First-principles data

Compound & Space group & System & Theory & Remark & Result & experimental value \\
\hline
AgAuCu$_2$In$_8$ & I4/mmm & - & MS-PBEl & - & volume 22.2 Å³/atom & - \\
Ba$_2$Ag$_2$ZnO$_2$Se$_2$ & I4/mmm & - & DFT-LDA & - & volume 18.8 Å³/atom & - \\
A15 Nb$_3$Al & Pm$\bar{3}$n & uniaxially strained by -1% along [001] & GGA-PBEsol & - & density of states within about 0.2 eV of the Fermi level 1.476 states/eV per atom; energy relative to the unstrained cell 0.501 meV/atom; uniaxial stress, positive in tension -1.395 GPa & - \\
YWO$_4$ & Cmmm & +3% isotropic strain within the (010) plane & TASK & - & density of states within about 0.2 eV of the Fermi level 0.412 states/eV per atom & - \\
K$_4$InBrCl$_4$ & Cm & -1.2% isotropic strain within the (001) plane & SOGGA & - & hole mass (harmonic mean over directions) 0.862 m_e & - \\
Al$_6$TeSe$_2$S$_3$ & P3m1 & same cell size and shape as Ga$_6$TeSe$_2$S$_3$ & HSE06+BSE & - & median energy of the optical transitions 5.315 eV & - \\
Ru$_4$Co & Immm & - & r²SCAN & - & density of states within about 0.2 eV of the Fermi level 1.066 states/eV per atom & - \\
MgTe & F-43m & +1% biaxial strain in the (110) plane, other dimensions held & GW (G0W0@PBE) & - & calculated smallest direct gap 3.571 eV & unstrained MgTe (F-43m): band gap 3.5 eV (quoted in the Experimental column of Table 1) \\
CoAu3In3Sn & Pmm2 & spins alternating (010) planes & optPBE-vdW & - & calculated band gap 0.00 eV & - \\
VMn2Si & P4/mmm & +3% biaxial strain in the (001) plane, other dimensions held & CHGNet 0.3.0 (machine-learned potential) & doubtful: it relaxed to a cell whose proportions differ from the given one's by over 8% & energy relative to the unstrained cell 23.43 meV/atom; mean in-plane stress, positive in tension 10.48 GPa & - \\
Ti3V3C4 & P3m1 & - & HSE03 & - & calculated band gap 0.00 eV & - \\
Hf3AuN & Pm-3m & -1% biaxial strain in the (110) plane & r²SCAN & - & volume 16.7 Å³/atom & - \\